| formula | symmetry | functional | average volume per atom [A^3/atom] | measured |
|---|---|---|---|---|
| rock-salt CsF | Fm-3m | SevenNet-0+D3(BJ) (machine-learned potential) | 28 | volume 27.11 Å³/atom (diffraction) |
| PdIr | R-3m | PET-OMAD-S (machine-learned potential) | 14 | - |